DFT results

When TiWN (No. 8) (-0.75% biaxial strain in the (001) plane) is calculated with PBEsol, the volume is 12 Å³ per atom.
We ran SevenNet-0 (machine-learned potential) on ordered Sn₀.₁Ge₀.₁Si₀.₈ (No. 160) and found that its formation energy is 0.1 eV per atom.
We ran PBE on ZnTiCTe (No. 160) and found that its shear modulus (Hill average) is 18.03 GPa, its Young's modulus (Hill average) is 47.77 GPa, its elastic constant C11 is 89.25 GPa, its elastic constant C12 is 19.63 GPa, its elastic constant C13 is 23.24 GPa and its elastic constant C33 is 98.44 GPa.
When ordered In₀.₆Ga₀.₄P (No. 160) is calculated with PET-OMat-S (machine-learned potential), the lowest optical phonon at the zone centre (negative if imaginary) is 41.34 cm⁻¹.
We ran PBE on Li₂AgAu (No. 225) and found that its formation energy is -0.4 eV per atom.
We ran PBEsol on HfTi₂Si₃ (No. 65) and found that its density of states within about 0.2 eV of the Fermi level is 0.523 states/eV per atom.
We ran LDA on 27R-SiC (+2% biaxial strain in the (0001) plane) and found that its electron effective mass is 0.37 electron masses. Measurements on unstrained SiC (alpha, wurtzite, P63mc) find an electron mass of 0.6 m_e (300 K).
We ran r2SCAN on Ge5Si3 (Cm) (+3% biaxial strain in the (001) plane) (remark: doubtful) and found that its energy relative to the unstrained cell is 19.95 meV/atom.
When EuBiO₂Cl (No. 63) is calculated with PBE+U, the formation energy is -2.4 eV per atom.
When BaPbTi₂O₆ (No. 107) is calculated with PBE (remark: doubtful), the electron effective mass is 0.90 electron masses.
We ran MACE-MPA-0 (machine-learned potential) on Au and found that its shear modulus (Hill average) is 19.48 GPa, its Young's modulus (Hill average) is 55.76 GPa, its elastic constant C11 is 151.0 GPa, its elastic constant C12 is 127.2 GPa, its elastic constant C44 is 27.16 GPa and its Poisson's ratio (Hill average) is 0.431. Experimentally, Au (Fm-3m) has a shear modulus of 28 GPa (fcc, 293 K), a Young's modulus of 79 GPa, a C11 of 192.9 GPa (single crystal), a C12 of 161 GPa (single crystal, 298 K), a C44 of 42 GPa (fcc, 298 K) and a Poisson's ratio of 0.42 (fcc).
We ran PBEsol on TiSiC2 (P3m1) (-0.5% uniaxial strain along [0001]) and found that its calculated smallest direct gap is 1.042 eV.